DFT results

| Crystal | Symmetry | System | Functional | Remark | Result | experiment |
|---|---|---|---|---|---|---|
| SnGe2O6 | C222 | - | PBE | - | electron effective mass 0.39 m_e | - |
| NaNbO3 | R3m | +2.4% biaxial strain in the (0001) plane | r2SCAN | - | length of lattice vector a 5.715 Å; c 6.776 Å; ρ_calc 4.259 g/cm³ | unstrained NaNbO3 (Pbcm): density = 4.57 g/cm³ (theoretical (X-ray) density) |
| LiAuCo2O4 | C2/m | - | PBEsol | - | ρ_calc 7.810 g/cm³; mean nearest-neighbour distance 1.909 Å; length of lattice vector a 11.76 Å; lattice constant b 2.865 Å; c 4.918 Å; conventional-cell β 98.24 ° | - |
| Ca2MgF6 | P-3m1 | - | PET-MAD-S 1.6 (machine-learned potential) | - | compression modulus 92 GPa | - |
| boron phosphate (BPO4) | I222 | +3% uniaxial strain along [100] | PBE+D3(BJ) | - | atomic volume 12.3 Å3/atom | unstrained BPO4 (P3121): volume = 9.48 Å³/atom (diffraction) |
| Co2PtNiSi4 | Pm | +2.4% uniaxial strain along [010] | r2SCAN | - | length of lattice vector a 5.110 Å; lattice constant b 3.416 Å; c 5.778 Å; ρ_calc 7.968 g/cm³; mean nearest-neighbour distance 2.281 Å; minimum distance from Ni to its nearest neighbors 2.325 Å | - |
| In2SbBr | Cm | - | PBE+D3 | - | harmonic mean of the directional hole effective masses 0.508 m_e | - |
| TiInN2 | P4/mmm | - | LDA | - | compression modulus 233 GPa | - |
| titanium arsenide (TiAs) | Fm-3m | -4.5% biaxial strain in the (001) plane | PBE | - | calculated E_gap 0.00 eV | unstrained TiAs (P63/mmc): band gap = 0 eV (metallic, no gap) |
| TaNbO5 | Pmn21 | -0.75% biaxial strain in the (010) plane | PBEsol | - | atomic volume 13.7 Å3/atom | - |
| TaMoS2Se2 | P3m1 | - | LDA | - | density of electronic states g(E) within roughly 0.2 eV on either side of the Fermi level 0.443 states/eV per atom | - |
| germania (GeO2) | C2/c | - | PBE | - | electron effective mass 0.48 m_e | - |
| rock-salt ScN | Fm-3m | - | optB86b-vdW | without LO-TO splitting | highest phonon wavenumber at q = 0 (without LO–TO splitting) 304 cm⁻¹ | ScN (Fm-3m): highest zone-centre phonon = 340.7 cm⁻¹ (film, spectroscopic ellipsometry) |
| WReS4 | P-6m2 | - | PET-OMat-S (machine-learned potential) | doubtful: it includes the strain energy of another functional's geometry | E_form -0.54 eV atom⁻¹ | - |
| ordered Sn0.1Ge0.6Si0.3 | Cm | - | GFN1-xTB (tight binding) | doubtful: the gap is so narrow that the bands may be crossed or inverted | calculated E_gap 0.11 eV | - |
| ordered Hf0.5Ti0.5O2 | Pmn21 | at 4 GPa | vdW-DF-C09 | doubtful | electron effective mass 1.52 m_e | - |
| Na2ZnSnO4 | P-1 | - | LDA | - | atomic volume 10.9 Å3/atom | - |
| KInClBr | P4mm | - | HSE06@PBE | - | calculated E_gap 3.29 eV | - |
| Cu | Fm-3m | - | PW91 | - | compression modulus 139 GPa | bulk modulus = 138 GPa (293 K, 99.9% purity) |
| Ge | P43212 | - | PET-OMAD-S (machine-learned potential) | - | compression modulus 55 GPa | bulk modulus = 76 GPa (Ge-III, st12, pressure derivative fixed at 5, compression) |
| ordered Na0.5Li0.5NbO3 | R3 | - | PBEsol | - | harmonic mean of the directional hole effective masses 2.544 m_e | - |
| LiTaO3 | Cmcm | -3% biaxial strain in the (100) plane, other dimensions held | PBEsol | without LO-TO splitting | highest phonon wavenumber at q = 0 (without LO–TO splitting) 913 cm⁻¹ | - |
| HfSi2C3 | P3m1 | - | r2SCAN | - | density of electronic states g(E) within roughly 0.2 eV on either side of the Fermi level 0.281 states/eV per atom | - |
| Pb3HgMgTe5 | R3m | +2.4% uniaxial strain along [0001] | TPSS | - | E_strain 2.132 meV atom⁻¹; uniaxial normal stress (compression negative) 0.922 GPa | - |